Within r2SCAN, Nb4CN2 (space group I4/mmm, tetragonal) is found to have a lattice parameter a of 4.421 Å, a lattice constant c of 8.704 Å, a calculated density of 8.035 g/cc and a mean nearest-neighbor separation of 2.150 Å.
Within LDA, Y3In5N8 (space group Cmm2, orthorhombic) (-1.2% biaxial strain in the (001) plane) is found to have a lattice parameter a of 6.566 Å, a b-axis length of 9.345 Å, a lattice constant c of 6.598 Å, a calculated density of 7.816 g/cc, a mean nearest-neighbor separation of 2.300 Å and a minimum distance from N to its nearest neighbors of 2.248 Å.
VPt2Se4Te2 (space group C2/m) (-0.8% uniaxial strain along [010]) was studied in PBE+D3(BJ), where its lattice parameter a equals 6.659 Å, its b-axis length equals 11.10 Å, its lattice constant c equals 5.258 Å, its calculated density equals 8.658 g/cc, its mean nearest-neighbor separation equals 2.553 Å and its minimum distance from Se to its nearest neighbors equals 2.513 Å.
Ta3CB2 (space group Amm2) was studied in r2SCAN, where its lattice parameter a equals 6.593 Å, its b-axis length equals 7.744 Å, its lattice constant c equals 5.662 Å, its calculated density equals 13.24 g/cc and its mean nearest-neighbor separation equals 1.969 Å.
Within PBEsol, GeSn3Si2N8 (space group C2) (+0.75% biaxial strain in the (001) plane) is found to have a lattice parameter a of 9.834 Å, a b-axis length of 7.192 Å, a lattice constant c of 6.810 Å, a calculated density of 5.693 g/cc, a mean nearest-neighbor separation of 1.819 Å and a minimum distance from Sn to its nearest neighbors of 2.017 Å.
Within PBE, ω-Ti (at 6 GPa) is found to have a lattice parameter a of 4.495 Å, a lattice constant c of 2.785 Å, a calculated density of 4.894 g/cc, a mean nearest-neighbor separation of 2.658 Å, a minimum distance from Ti to its nearest neighbors of 2.595 Å and a maximum distance from Ti to its first-shell neighbors of 2.945 Å. Experimentally, Ti (α, hcp, P63/mmc) at ambient pressure has a density of 4.51 g/cm³ (293 K). Experimentally, Ti (ω, hP2, P6/mmm) at ambient pressure has a = 4.625, c = 2.813 Å (metastable, decompressed).
Within rev-vdW-DF2, CuSnO2 (space group P4mm, tetragonal) (-1% biaxial strain in the (001) plane) is found to have a lattice parameter a of 3.789 Å, a lattice constant c of 4.448 Å, a calculated density of 5.571 g/cc, a mean nearest-neighbor separation of 2.013 Å, a minimum distance from Cu to its nearest neighbors of 1.933 Å and a maximum distance from Cu to its first-shell neighbors of 1.933 Å.
GaAlBN3 (space group P3m1, trigonal) was studied in r2SCAN, where its lattice parameter a equals 2.969 Å, its lattice constant c equals 7.288 Å, its calculated density equals 4.465 g/cc and its mean nearest-neighbor separation equals 1.732 Å.
LiGaW2O8 (space group P2/c, monoclinic) was studied in PBEsol, where its lattice parameter a equals 9.306 Å, its b-axis length equals 5.657 Å, its lattice constant c equals 4.891 Å, its calculated density equals 7.382 g/cc, its mean nearest-neighbor separation equals 1.860 Å and its cell angle beta (conventional cell) equals 90.41 degrees.
WFeCu2Sb2 (space group P4mm) (+3% uniaxial strain along [110]) was studied in PBEsol, where its lattice parameter a equals 3.671 Å, its lattice constant c equals 7.178 Å, its calculated density equals 10.48 g/cc, its mean nearest-neighbor separation equals 2.561 Å, its minimum distance from Cu to its nearest neighbors equals 2.493 Å and its maximum distance from Cu to its first-shell neighbors equals 2.632 Å.
Ga2MnO5 (space group Cmcm, orthorhombic) was studied in PBE+U, where its lattice parameter a equals 3.734 Å, its b-axis length equals 9.884 Å and its lattice constant c equals 9.709 Å.
MgRh6P4 (space group P-6m2, hexagonal) (+1% biaxial strain in the (0001) plane) was studied in r2SCAN, where its lattice parameter a equals 7.097 Å, its lattice constant c equals 3.490 Å, its calculated density equals 8.351 g/cc, its mean nearest-neighbor separation equals 2.422 Å, its minimum distance from Mg to its nearest neighbors equals 2.878 Å and its maximum distance from Mg to its first-shell neighbors equals 2.931 Å. In the lab, unstrained MgRh6P4 (P-6m2) shows a = 7.029, c = 3.519 Å (X-ray diffraction).
GaAlP2 (space group P3m1, trigonal) (+0.8% uniaxial strain along [0001]) was studied in PBE, where its lattice parameter a equals 3.877 Å, its lattice constant c equals 6.433 Å, its calculated density equals 3.146 g/cc, its mean nearest-neighbor separation equals 2.382 Å, its minimum distance from P to its nearest neighbors equals 2.378 Å and its maximum distance from P to its first-shell neighbors equals 2.403 Å.
Ruddlesden–Popper Sr2FeO3F (+0.5% biaxial strain in the (001) plane) was studied in PBE, where its lattice parameter a equals 3.897 Å, its lattice constant c equals 13.29 Å, its calculated density equals 4.903 g/cc, its mean nearest-neighbor separation equals 2.186 Å, its minimum distance from F to its nearest neighbors equals 2.491 Å and its maximum distance from F to its first-shell neighbors equals 3.229 Å. Experiment gives unstrained Sr2FeO3F (P4/nmm) a = 3.854, c = 13.147 Å (diffraction).
Within PBE, PtNiGeSi (space group P2_1, monoclinic) (-1.5% uniaxial strain along [100]) is found to have a lattice parameter a of 4.872 Å, a b-axis length of 4.623 Å, a lattice constant c of 5.201 Å, a calculated density of 10.21 g/cc, a mean nearest-neighbor separation of 2.422 Å and a minimum distance from Ni to its nearest neighbors of 2.407 Å.
Si3C2Ge (space group Imm2, orthorhombic) (-3% biaxial strain in the (001) plane) was studied in r2SCAN, where its lattice parameter a equals 3.142 Å, its b-axis length equals 9.813 Å, its lattice constant c equals 4.913 Å, its calculated density equals 3.967 g/cc, its mean nearest-neighbor separation equals 1.966 Å and its minimum distance from Si to its nearest neighbors equals 1.894 Å.
Within PBE+D3(BJ), WMo3Se8 (space group P-6m2, hexagonal) (-0.5% uniaxial strain along [1-100]) is found to have a lattice parameter a of 3.266 Å, a lattice constant c of 25.51 Å, a calculated density of 7.751 g/cc, a mean nearest-neighbor separation of 2.524 Å, a minimum distance from W to its nearest neighbors of 2.530 Å and a maximum distance from W to its first-shell neighbors of 2.534 Å.
ScCu4In3O8 (space group C2/m, monoclinic) was studied in PBE, where its lattice parameter a equals 11.82 Å, its b-axis length equals 3.317 Å, its lattice constant c equals 11.53 Å, its calculated density equals 5.746 g/cc, its mean nearest-neighbor separation equals 1.941 Å and its cell angle beta (conventional cell) equals 99.47 degrees.
Within PBE+U, Pb2NiB2O6 (space group P2_1/c, monoclinic) is found to have a lattice parameter a of 5.691 Å, a b-axis length of 9.086 Å, a lattice constant c of 6.360 Å and a cell angle beta (conventional cell) of 116.2 degrees.
Within r2SCAN, hexagonal YFeO3 (space group P6_3/mmc, hexagonal) (remark: not the ground state) is found to have a lattice parameter a of 3.545 Å, a lattice constant c of 11.62 Å, a calculated density of 5.063 g/cc, a mean nearest-neighbor separation of 2.014 Å, a minimum distance from Y to its nearest neighbors of 2.272 Å and a maximum distance from Y to its first-shell neighbors of 2.272 Å. When it is measured, a = 3.51, c = 11.759 Å (Rietveld refinement of powder diffraction). When YFeO3 (perovskite, Pnma) is measured, the density is 5.667 g/cm³ (from unit-cell volume).
Fe6Co6PtNi (space group P4mm, tetragonal) was studied in PBE, where its lattice parameter a equals 2.853 Å, its lattice constant c equals 20.29 Å, its calculated density equals 9.477 g/cc, its mean nearest-neighbor separation equals 2.455 Å, its minimum distance from Fe to its nearest neighbors equals 2.408 Å and its maximum distance from Fe to its first-shell neighbors equals 2.488 Å.
Ti2MoVSi4 (space group Pmm2, orthorhombic) (-3% biaxial strain in the (010) plane) was studied in PBE, where its lattice parameter a equals 2.850 Å, its b-axis length equals 8.187 Å, its lattice constant c equals 4.777 Å, its calculated density equals 5.288 g/cc, its mean nearest-neighbor separation equals 2.581 Å and its minimum distance from Ti to its nearest neighbors equals 2.644 Å.
Zr2CoAg (space group Amm2, orthorhombic) was studied in PBE, where its lattice parameter a equals 4.241 Å, its b-axis length equals 3.326 Å, its lattice constant c equals 10.55 Å, its calculated density equals 7.795 g/cc, its mean nearest-neighbor separation equals 2.652 Å and its minimum distance from Ag to its nearest neighbors equals 2.803 Å.
Ga5AlP6 (space group P3m1, trigonal) (-1% uniaxial strain along [1-100]) was studied in PBE, where its lattice parameter a equals 3.855 Å, its lattice constant c equals 19.20 Å, its calculated density equals 3.748 g/cc, its mean nearest-neighbor separation equals 2.370 Å, its minimum distance from P to its nearest neighbors equals 2.368 Å and its maximum distance from P to its first-shell neighbors equals 2.392 Å.